HSE06 run on GeSe (R-3m), atomically thin sheet, layer count 4 finished: ionization energy = 4.54 eV; vs experimental value: GeSe (orthorhombic layered, Pnma): ionisation energy = 5.48 eV (XPS)
HSE06 run on Na2CdSTe (P3m1) finished: lattice constant a = 4.600 Å, unit cell dimension c = 7.249 Å, density = 3.975 g/cc, mean nearest-neighbour distance = 2.740 Å, separation of the closest pair of atoms = 2.540 Å
r2SCAN run on full-Heusler CsK2Sb, (110) surface, 9.1-Å-thick slab finished: E_surf = 0.33 J/m2
r2SCAN run on Sr2RuPt3Ge4 (P-4m2), neutral Pt vacancy (5-fold site), 30-atom cell, from the pure elements finished: ΔE_f = 1.97 eV
HSE06 run on AlB2-type YB2 (P6/mmm), (10-11) surface, 15.9 Å film finished: average DOS within approximately ±0.2 eV of the Fermi level = 0.224 states/eV per atom
EAM (force field) run on PtPd6Ag2 (C2/m), (100) surface, 16.6 Å film finished: E_surf = 1.56 J/m2
r2SCAN run on SnGe3 (P-6m2), point defect P_Ge (site 4 of 6), 1/36 substitution finished: lattice constant a = 4.177 Å, unit cell dimension c = 27.34 Å, mean dopant-site bond length (CN = 4) = 2.602 Å, ΔV/V (per-atom volumes) = -0.119 %
PBEsol run on Y2ScAu2 (P4/mbm), neutral Sc vacancy, 30-atom cell finished: average DOS within approximately ±0.4 eV of the Fermi level = 1.101 states/eV per atom
HISS+SOC run on La2Fe2Al2C (C2/m), (010) surface, 10.5-Å-thick slab finished: average DOS within approximately ±0.2 eV of the Fermi level = 0.419 states/eV per atom
N12 run on La4SnAsS2 (P2/m) finished: average DOS within approximately ±0.4 eV of the Fermi level = 0.516 states/eV per atom
LDA run on Y3InN2 (P63/mmc), point defect Hf_Y (6-fold site), 1/18 substitution (remark: doubtful: it includes the strain energy of another functional's geometry) finished: ΔE_sub = -0.06 eV
HSE06 run on Sr4Sb3 (I-43d) finished: average DOS within approximately ±0.4 eV of the Fermi level = 0.659 states/eV per atom
MS1 run on K2AuBr5 (I4mm) finished: cell volume per atom = 34.8 Å^3/atom
PET-OMat-S (machine-learned potential) run on Zn2Si3O8 (C2/m), point defect Ga_Zn, 1/6 substitution finished: ΔE_sub = 0.74 eV
rMGGAC run on Ba2Sr3Au2O8 (Fmm2) finished: calculated band gap = 2.06 eV
HSE06 run on rhombohedral BaTiO3, point defect Cd_Ti, 1/7 substitution finished: calculated widest band gap in the vicinity of the Fermi level = 3.574 eV, calculated E_gap (HOMO-LUMO) = 0.000 eV, total spin moment per cell = 2 Bohr magnetons, maximum site-projected spin moment = 0.221 Bohr magnetons; vs experimental value: undoped BaTiO3 (tetragonal, P4mm): band gap = 3.3 eV
rVV10 run on SrBiSe2F (P4/nmm) finished: E_form = -1.83 eV per atom
GW (G0W0@r²SCAN) run on Ge4Se3Te (Pm), neutral point defect Vac_Se (site 1 of 3), 32-site supercell finished: calculated widest band gap in the vicinity of the Fermi level = 0.620 eV, calculated E_gap (HOMO-LUMO) = 0.620 eV
r2SCAN run on Cs2LuAgBr6 (Fm-3m) finished: lattice constant a = 11.18 Å
r2SCAN run on Ru, point defect Au_Ru, 1/36 substitution finished: ΔE_sub = 1.20 eV
HSE06 run on SnSi7Ge8 (P3m1), point defect Bi_Si (site 1 of 3), doped with 14.3% bismuth finished: calculated E_gap (HOMO-LUMO) = 0.000 eV
mBEEF run on CaPdRhGe2 (I-4m2), neutral point defect Ca_i, pure-element reservoirs, 25-atom supercell (remark: doubtful: it includes the strain energy of another functional's geometry) finished: ΔE_f = 4.52 eV
OFR2 run on WMo2NbC4 (Imm2) finished: average DOS within approximately ±0.4 eV of the Fermi level = 0.418 states/eV per atom
r²SCAN+D3(BJ) run on VSn2PtSe8 (P2/m) finished: average DOS within approximately ±0.4 eV of the Fermi level = 0.416 states/eV per atom, spin polarisation of the electronic states near the Fermi level = 38.37 %, maximum site-projected spin moment = 1.666 Bohr magnetons